La₂GaN₃ (space group C2/c, no. 15), (001) face, 11.9 Å thick / r2SCAN+D3(BJ)-ATM+SOC / ionization energy 4.00 eV
K2LiInAs2 (space group Cmce), (010) surface, 7.8 Å film / HSEsol / ionization energy 2.16 eV
SrTiO₃ (space group R3̄, no. 148), (101̄1) face, 4.4 Å thick / r2SCAN+D3(BJ) / ionization energy 5.09 eV; vs measured: SrTiO3 (cubic perovskite, Pm-3m): ionisation energy = 7.5 eV ((001) face, photoelectron spectroscopy)
ordered Ga₀.₄Al₀.₆P (space group C2, no. 5), (100) face, 17.3 Å thick / GGA-PBEsol / ionization energy 5.19 eV
CdSnHg₂Se₄ (space group Pmn2₁, no. 31), (110) face, 11.4 Å thick / HSE / ionization energy 5.30 eV
Al₂BP₂As (space group P3m1, no. 156), (112̄0) face, 3.7 Å thick / HSE / ionization energy 6.09 eV
CdInAsS (space group R3m, no. 160), (112̄0) face, 8.5 Å thick / EV93 / ionization energy 5.13 eV
La₂PtSe (space group P6₃/mmc, no. 194), (112̄0) face, 4.1 Å thick / r²SCAN / ionization energy 3.27 eV
K₆O₂Se (space group P3̄1m, no. 162), (112̄0) face, 13.8 Å thick / GGA-PBEsol / ionization energy 2.11 eV
RbBa₂TaO₅ (space group Immm, no. 71), (100) face, 8.1 Å thick / HSE12 / ionization energy 4.55 eV
KGaPo₂ (space group I4/mcm, no. 140), (101) face, 5.5 Å thick / GGA-PBEsol / ionization energy 4.24 eV
ScSeS (space group C2/m, no. 12), (001) face, 10.1 Å thick / WC / ionization energy 5.12 eV
ordered Sn₀.₂Ge₀.₈ (space group I4₁/a, no. 88), (101) face, 9.9 Å thick hydrogen-passivated film / DFT-LDA / ionization energy 4.40 eV
BaCoF₆ (space group R3̄m, no. 166), (112̄0) face, 3.6 Å thick / r2SCAN+rVV10 / ionization energy 8.36 eV
RbHgSbSe3 (space group P21/c), (001) surface, 4.2 Å film / GGA-PBEsol / ionization energy 4.74 eV
FrCuAs (space group C2/m, no. 12), (110) face, 11.9 Å thick / HSE / ionization energy 4.00 eV
Sr₂BeP₂ (space group Cmc2₁, no. 36), (100) face, 7.9 Å thick / HSE / ionization energy 4.22 eV
Cu₂CdGeSSe₃ (space group Cm, no. 8), (010) face, 8.0 Å thick / r²SCAN / ionization energy 5.57 eV
ordered MgS₀.₅Se₀.₅ (space group Pmmn, no. 59), (010) face, 10.6 Å thick / HSE / ionization energy 5.65 eV
NbOBr₂ (space group P1̄, no. 2), 2D form, 1L nanosheet / HSE12s / ionization energy 6.51 eV
Al₃PAs₂ (space group Imm2, no. 44), (010) face, 17.9 Å thick / WC / ionization energy 5.31 eV
Cd₄SnSe₅ (space group I4/mmm, no. 139), (100) face, 4.0 Å thick / r²SCAN / ionization energy 5.47 eV
Ba₂HfO₄ (space group I4/mmm, no. 139), (001) face, 6.7 Å thick / GGA-PBEsol / ionization energy 3.76 eV
ordered Ga₀.₇₅Al₀.₂₅As₀.₅Sb₀.₅ (space group Cm, no. 8), (010) face, 8.4 Å thick / GGA-PBEsol / ionization energy 4.82 eV
PoHgSe₂ (space group C2/m, no. 12), 2D form, 3-layer stack / MGGAC / ionization energy 5.42 eV
NiCuC₄N₄, neutral carbon on the nitrogen site in a sheet, 20 atoms per supercell / GGA-PBEsol / ionization energy 6.07 eV
LaScAl₂O₆ (space group Imm2, no. 44), (100) face, 5.3 Å thick / GGA-PBEsol (remark: doubtful: the cells may differ in a second way, such as a distortion that only some of them made, so their differences needn't come from the stated change) / ionization energy 5.03 eV
α-PbO2-type SnO2 (space group Pbcn), (110) surface, 3.7 Å film / r²SCAN / ionization energy 8.00 eV; vs measured: SnO2 (P42/mnm): ionisation energy = 8.6 eV
Cd4ZnS5 (space group R3m), (11-20) surface, 8.1 Å film / DFT-LDA / ionization energy 6.21 eV
MgLa₂P₂ (space group P4/mbm, no. 127), (101) face, 10.6 Å thick / GGA-PBEsol / ionization energy 2.68 eV
ordered In₀.₂Ga₀.₈As₀.₈Sb₀.₂ (space group Cm, no. 8), (010) face, 6.2 Å thick / r²SCAN / ionization energy 5.11 eV
Ba2AuN (space group R3m), (11-20) surface, 7.9 Å film / r2SCAN+D4 / ionization energy 2.54 eV